We ran DFT (PBEsol) on the Ni-Ti-Al compound Ni₂TiAl [#225] and found that its formation energy is -0.64 eV atom⁻¹.

When C54 TiSi₂ is calculated with r2SCAN meta-GGA, the shear modulus (isotropic average) is 121 GPa, the aggregate Young's modulus is 286 GPa, the single-crystal elastic constant C11 is 337 GPa, the single-crystal elastic constant C13 is 86.4 GPa, the single-crystal elastic constant C33 is 426 GPa and the single-crystal elastic constant C44 is 77.5 GPa. When TiSi2 (Fddd) is measured, the shear modulus is 115 GPa and the Young's modulus is 258.9 GPa (293 K).

When C15 HoIr₂ is calculated with DFT (PBEsol), the V/N is 17.4 A^3/atom. As measured, HoIr2 (Fd-3m) has a volume of 17.60 Å³/atom (diffraction).

We ran DFT (PBEsol) on wurtzite ZnO [P63mc] and found that its lattice parameter a is 3.231 Å and its c is 5.216 Å. Experimentally, ZnO (P63mc) has a = 3.24, c = 5.19 Å.